Calculated properties

KLaTcO4 (P4/nmm) by r2SCAN+rVV10 -> cell volume per atom 14.5 A^3/atom
AuScO2 (P6_3/mmc) by DFT-PBEsol -> calculated band gap Eg 1.87 eV
Ra2AgReO6 (Fm-3m) by DFT-r2SCAN -> cell volume per atom 15.6 A^3/atom
Cs2BiInF6 (C2/m) by DFT-r2SCAN -> cell volume per atom 24.1 A^3/atom
LaMgZn (P-62m) by DFT-PBE -> G 21 GPa, Young's modulus (Y) 53 GPa
Cs2FeScO4 (C2) by r2SCAN+U -> magnetic moment 0.00 μ_B/atom
wolframite-type iron vanadate by DFT-r2SCAN -> density 4.80 g/cm^3, cohesion energy 5.58 eV per atom; vs measured: FeVO4 (P-1): density = 3.6 g/cm³
MnFe2O4 (manganese ferrite) (Pmn2_1) by r2SCAN+U -> enthalpy of formation -1.68 eV per atom; vs measured: MnFe2O4 (Fd-3m): formation enthalpy = -1.82 eV/atom (298 K, thermochemical tables)